Formula; Space group; System; Theory; Remark; Result; experimental value
intermetallic Ag2Cu2Al; Imm2; uniaxial strain ε = -2% along [100]; r2SCAN; -; "density of states within about 0.2 eV of the Fermi energy 0.259 states/eV per atom; uniaxial stress σ (positive in tension) -0.987 GPa"; -
MnCu7; I4/mmm; -; MACE-MPA-0 (machine-learned potential); -; atomic volume 12.4 Å³/atom; -
intermetallic TaMnNiRh; I-4m2; uniaxial strain ε = +1.5% along [001]; r2SCAN; -; net magnetic moment μ 0.00 μ_B/atom; -
Th3P4-type La3Te4; -; -; PBEsol; -; density of states within about 0.4 eV of the Fermi energy 0.730 states/eV per atom; -
Hf3ZrSb2As2; P-3m1; ordered P-3m1 structure with 5% unlike-atom pairs; PBEsol; -; atomic volume 21.3 Å³/atom; -
K4InBrCl4; Cm; -; r2SCAN; doubtful; effective mass of electrons 0.65 m_0; -
PdNi6Co3Sn2; P-3m1; -; r2SCAN; -; enthalpy of formation 0.03 eV atom⁻¹; -
Co2Si; P-62m; -; PBEsol; -; atomic volume 10.4 Å³/atom; Co2Si (Pnma): volume 10.89 Å³/atom (diffraction)
Zr3IrCoNiAl3; P-6; -; PBEsol; -; density of states within about 0.4 eV of the Fermi energy 0.547 states/eV per atom; -
intermetallic Nb2Mn3Al; Cmmm; -; PET-OMat-S (machine-learned potential); -; atomic volume 14.0 Å³/atom; -
platinum boride Pt2B; Pnnm; at p = 16 GPa; r2SCAN; -; volume strain εV -5.537 %; -
silver tin selenide AgSn2Se3; Immm; +2% biaxial strain in (001), no Poisson relaxation; SevenNet-0 (machine-learned potential); -; "strain energy per atom 7.141 meV atom⁻¹; avg. in-plane stress (+ = tension) 2.176 GPa"; -
C2H4P4; Cc; -; MGGAC; doubtful; effective mass of electrons 1.73 m_0; -
rhodium palladium arsenide RhPdAs; P-62m; uniaxial strain ε = -1% along [0001]; r2SCAN; -; mean lateral strain ε_lat 0.339 %; -
perovskite-type Mn4C; -; -; PBEsol+DMFT; -; "largest local d moment surviving at long times in the paramagnet 2.569 μ_B; largest instantaneous d-electron local moment 3.142 μ_B"; -
Hg2Ge2PAs3; Pc; -; mBEEF; doubtful: it includes the strain energy of another functional's geometry; relative energy taking the C2 atomic ordering with 50% unlike-species pairs as zero 0.347 meV atom⁻¹; -
aluminum bismuth telluride AlBiTe; Pnma; -; LAK; -; calculated band gap 1.37 eV; -
double perovskite La2FeCoO6; R-3; -; HSE06; -; max. atomic spin moment ms 4.130 μ_B; -
ZnBr2; I-42d; -; PET-OMAD-S (machine-learned potential); -; atomic volume 29.5 Å³/atom; ZnBr2 (I41/acd): volume 29.42 Å³/atom (diffraction)
ordered Sn0.1Ge0.1Si0.8; Imm2; uniaxial strain ε = -1% along [001]; HSE06; -; "calculated lowest direct bandgap 0.776 eV; strain energy per atom 0.824 meV atom⁻¹; uniaxial stress σ (positive in tension) -1.207 GPa"; -
intermetallic ScZrCoZn; P4mm; -; MS1; -; "density of states within about 0.2 eV of the Fermi energy 0.706 states/eV per atom; average Fermi velocity 2.902 10⁵ m/s; DOS spin polarization near EF 1.39 %; max. atomic spin moment ms 1.485 μ_B"; -
strontium titanium aluminum oxide Sr3TiAl2O9; P-3m1; uniaxial strain ε = +2% along [0001]; PBEsol; -; "density of states within about 0.4 eV of the Fermi energy 0.559 states/eV per atom; strain energy per atom 3.271 meV atom⁻¹; uniaxial stress σ (positive in tension) 4.884 GPa"; -
BaIrAlO6; P-31c; -; HSE06; doubtful: it includes the strain energy of another functional's geometry; enthalpy of formation -1.71 eV atom⁻¹; -
Au2N2C2SO; Pm; lattice parameters set to Ag2N2C2SO values; TASK; doubtful; harmonic average of the effective mass of holes over crystal directions 1.639 m_0; -
copper niobium oxide CuNb13O33; C2/m; (100)-plane biaxial strain: +3%; r2SCAN; -; "strain energy per atom 21.77 meV atom⁻¹; avg. in-plane stress (+ = tension) 7.783 GPa"; -
uranium cadmium oxide UCdO4; Cmmm; uniaxial strain ε = +2.4% along [001]; SCAN; -; "strain energy per atom 6.474 meV atom⁻¹; uniaxial stress σ (positive in tension) 6.342 GPa"; -
intermetallic TaCo; P4/nmm; -; r2SCAN+rVV10; -; "density of states within about 0.2 eV of the Fermi energy 0.744 states/eV per atom; average Fermi velocity 3.202 10⁵ m/s; DOS spin polarization near EF -37.58 %; max. atomic spin moment ms 1.528 μ_B"; -
intermetallic Ru2Rh4Ni5; P-1; -; LDA; doubtful: it includes the strain energy of another functional's geometry; enthalpy of formation 0.07 eV atom⁻¹; -
EuHg; Pm-3m; started as CsCl type; PBEsol+SOC; -; "density of states within about 0.4 eV of the Fermi energy 2.676 states/eV per atom; max. atomic spin moment ms 6.527 μ_B; largest absolute orbital contribution to an atom's magnetic moment 0.339 μ_B"; -
ScB4As5; I-4; -; PBEsol; -; atomic volume 15.9 Å³/atom; -
cesium rubidium copper antimonide Cs4RbCuSb2; R-3m; uniaxial strain ε = +1% along [1-100]; r2SCAN; -; effective mass of electrons 0.23 m_0; -
ordered In0.5Al0.5P; P3m1; lattice parameters set to InAlAs2 values; r2SCAN; -; harmonic average of the effective mass of holes over crystal directions 0.277 m_0; -